compound	symmetry	case	method	result	measured
ordered In0.75Ga0.25P	No. 25	-	DFT-r2SCAN	calculated widest DOS gap near the Fermi level E_F 1.185 eV; calculated HOMO-LUMO gap 1.185 eV	In0.75Ga0.25P (P63mc): band gap 1.6 eV (nanostructure, 10 K, photoluminescence assigned to band-to-band emission)
AgC4NH3I	No. 2	neutral I monovacancy (VI), 60-site supercell	rVV10	calculated widest DOS gap near the Fermi level E_F 1.813 eV; calculated HOMO-LUMO gap 0.000 eV	undoped AgC4NH3I (P-1): optical gap 2.92 eV (powder, diffuse reflectance)
GaAl5P6	No. 157	Ge on the P site (GeP) (site 2 of 3), sublattice concentration 1/18	DFT-HSE06	calculated widest DOS gap near the Fermi level E_F 2.040 eV; calculated HOMO-LUMO gap 0.000 eV	-
CsLiCdO2	No. 12	neutral Cd monovacancy (VCd), 30-site supercell	HSE12s	calculated widest DOS gap near the Fermi level E_F 1.395 eV; calculated HOMO-LUMO gap 0.349 eV; total spin moment m_s of the cell 2 μ_B; largest local magnetic moment (spin contribution) 0.848 μ_B	-
NaAlSe2	I-42d	Cl substituting for Se, 1 in 16	DFT-HSE06	calculated widest DOS gap near the Fermi level E_F 2.845 eV; calculated HOMO-LUMO gap 0.222 eV; total spin moment m_s of the cell 1 μ_B; largest local magnetic moment (spin contribution) 0.139 μ_B	-
In3GaAl2N6	No. 146	B on the Ga site (BGa), sublattice concentration 1/4	r²SCAN+rVV10	calculated widest DOS gap near the Fermi level E_F 1.163 eV; calculated HOMO-LUMO gap 1.163 eV	-
FrCuO	No. 63	F on the O site (FO), 25% F doping	DFT-HSE06	calculated widest DOS gap near the Fermi level E_F 1.620 eV; calculated HOMO-LUMO gap 0.000 eV	-
BaUSi2O8	Cmcm	neutral H interstitial, 24-atom cell	DD-r²SCANH	calculated widest DOS gap near the Fermi level E_F 5.470 eV; calculated HOMO-LUMO gap 5.470 eV; total spin moment m_s of the cell 1 μ_B	-